{"compound": "K3MgCdBiO6", "space_group": "C2", "method": "HSE06", "theoretical band gap E_g [eV]": 2.99}
{"compound": "VTaMoRu", "space_group": "P4mm", "method": "MS0", "near-Fermi-level density of states (DOS, window half-width ≈ 0.2 eV) [states/eV per atom]": 0.355, "mean Fermi speed [10⁵ m/s]": 4.032}
{"compound": "S5TeZn6", "space_group": "#8", "system": "+1% uniaxial strain along [010]", "method": "Stillinger-Weber (force field)", "remark": "without LO-TO splitting", "ω_max(Γ) [cm⁻¹]": 455}
{"compound": "CuGeZr", "space_group": "#129", "method": "LDA", "near-Fermi-level density of states (DOS, window half-width ≈ 0.2 eV) [states/eV per atom]": 0.405}
{"compound": "GaO2STi4", "space_group": "#187", "method": "HSE06", "near-Fermi-level density of states (DOS, window half-width ≈ 0.2 eV) [states/eV per atom]": 0.411}
{"compound": "ordered Cd0.75Hg0.25S", "space_group": "#215", "method": "r²SCAN", "mean atomic volume [A^3/atom]": 25.5}
{"compound": "InNi3", "space_group": "#139", "method": "r²SCAN", "phonon contribution to the basal-plane electrical resistivity at room temperature [micro-ohm cm]": 11.83, "c-axis ρ_e-ph at room temperature [micro-ohm cm]": 7.245, "λ_e-ph": 0.162, "mean free path of electrons at room temperature [nm]": 11.25, "measured": "InNi3 (P63/mmc): resistivity 201 μΩ cm (film, 90 nm, in the basal plane, 300 K)"}
{"compound": "Al2BaSe2Te2", "space_group": "#66", "method": "r²SCAN", "remark": "without LO-TO splitting", "ω_max(Γ) [cm⁻¹]": 402}
{"compound": "Ga2Li2S2SeTe", "space_group": "#5", "method": "PBEsol", "mean high-frequency relative permittivity": 6.096, "n_∞ (orientational average)": 2.469}
{"compound": "ordered Mg0.5Cd0.5O", "space_group": "#122", "method": "HSE06", "theoretical band gap E_g [eV]": 2.66}
{"compound": "CsF4TlZn", "space_group": "#107", "system": "+3% uniaxial strain along [001], other dimensions held", "method": "PBEsol", "remark": "without LO-TO splitting", "ω_max(Γ) [cm⁻¹]": 383}
{"compound": "K2CdSnS4", "space_group": "I-4", "system": "at 1 GPa", "method": "r²SCAN", "mean atomic volume [A^3/atom]": 27.6}
{"compound": "CoRh7", "space_group": "#225", "method": "LDA", "remark": "not the ground state", "near-Fermi-level density of states (DOS, window half-width ≈ 0.2 eV) [states/eV per atom]": 1.453, "maximum spin magnetic moment on a single atom [μB]": 0.000, "spin polarisation near the Fermi level [%]": 5.49}
{"compound": "Au2BaSe4Si", "space_group": "#23", "method": "HSE06", "unit cell dimension a [Å]": 6.602, "lattice parameter b [Å]": 8.193, "unit-cell edge length c [Å]": 8.330, "crystallographic density D_x [g/cm3]": 6.451, "average nearest-neighbor distance ⟨d_NN⟩ [Å]": 2.470, "average distance d_avg from Au to the 2 nearest atoms [Å]": 2.450}
{"compound": "BeHgS3Te2Zn3", "space_group": "#8", "method": "PBEsol", "mean atomic volume [A^3/atom]": 22.3}
{"compound": "N6NbTiZr4", "space_group": "#99", "method": "r²SCAN", "near-Fermi-level density of states (DOS, window half-width ≈ 0.4 eV) [states/eV per atom]": 0.366}